Formula, Space group, Theory, Highest atomic fraction in aqueous or gaseous species (excluding O and H atoms) at pH 7 over the potential range −0.7 to 0.7 V [%], Pilling–Bedworth ratio for the O-containing solids formed at the material's least stable point from −0.7 to 0.7 V at pH 7, Maximum Pourbaix decomposition energy at pH 7 from −0.7 to 0.7 V [eV per atom]
SrHgSe2, Pmc21, "a Pourbaix diagram (r²SCAN+rVV10, with tabulated energies of ions and oxides)", 75, 0.0, 0.67
Cd3 Cu2 Se4, #115, "a Pourbaix diagram (r²SCAN+rVV10, with tabulated energies of ions and oxides)", 78, 0.2, 0.40
Bi2Th3O7Te2, P-3m1, "a Pourbaix diagram (r²SCAN+rVV10, with tabulated energies of ions and oxides)", 29, 0.5, 0.33